First-principles data

Crystal & Symmetry & Functional & Remark & Heat of formation [eV per atom] & lab value \\
\hline
CaAuCuSi2 & I-4m2 & HSE06 hybrid DFT & - & -0.43 & - \\
LaPd2Al & Pmmn & HSE06 hybrid DFT & doubtful: it includes the strain energy of another functional's geometry & -1.02 & - \\
Cu2HgPbS2Te2 & Fmm2, No. 42 & DFT (PBEsol) & - & -0.12 & - \\
TiMoSi2 & Immm, No. 71 & AM05 & doubtful: it includes the strain energy of another functional's geometry & -0.46 & - \\
YAu2Zn3 & P6/mmm, No. 191 & DFT-LDA & - & -0.53 & - \\
Ga2AlSb3 & Cm, No. 8 & AM05 & doubtful: it includes the strain energy of another functional's geometry & -0.11 & - \\
MgZnGa & F-43m & PET-OMAD-S (machine-learned potential) & - & -0.05 & - \\
TiIrRhPt & Pmmm & SCAN & doubtful: it includes the strain energy of another functional's geometry & -0.94 & - \\
Hf2TaN2 & R-3m, No. 166 & DFT (PBEsol) & - & -1.26 & - \\
Hf3AuAl3Si2 & P-62m, No. 189 & HSE06 hybrid DFT & doubtful: it includes the strain energy of another functional's geometry & -0.55 & - \\
AgBSe2 & I-42d & MS-PBEl & - & -0.04 & - \\
HfTiNbZn & P4mm, No. 99 & HSE06 hybrid DFT & - & -0.04 & - \\
TaRhAuMn & I-4m2, No. 119 & HSE06 hybrid DFT & - & -0.33 & - \\
Ti3RuAg4 & P4/mmm, No. 123 & DFT (PBEsol) & - & -0.13 & - \\
InSbS3 & Cmc2_1, No. 36 & PET-OMat-S+D3(BJ) (machine-learned potential) & - & -0.49 & - \\
TiRu2P2 & I4/mmm, No. 139 & DFT-LDA & - & -0.72 & - \\
Hf5TiIn2 & C222 & DFT (PBEsol) & - & -0.16 & - \\
C15 MgZn2 & Fd-3m & MACE-MPA-0 (machine-learned potential) & - & -0.12 & MgZn2 (ε): formation enthalpy = -32.7 kJ/mol, or -0.113 eV/atom \\
Nb3CN2 & I4/mmm, No. 139 & PET-OMAD-S (machine-learned potential) & - & -1.03 & - \\
CsNaCd2Sb2 & P-3m1 & r2SCAN meta-GGA & - & -0.48 & - \\
Ag3AuSe2 & R32, No. 155 & optB86b-vdW & doubtful: it includes the strain energy of another functional's geometry & 0.00 & Ag3AuSe2 (I4132): formation enthalpy = -77 kJ/mol, or -0.133 eV per atom (at 298 K, by galvanic cell measurements) \\
CaYS2 & P4/mmm, No. 123 & HSE06 hybrid DFT & doubtful: it includes the strain energy of another functional's geometry & -2.22 & - \\
KSeO4 & P-1, No. 2 & DFT-LDA & doubtful: it includes the strain energy of another functional's geometry & -1.21 & - \\
EuZn2GaSi & I4mm, No. 107 & DFT (PBEsol) & - & -0.47 & - \\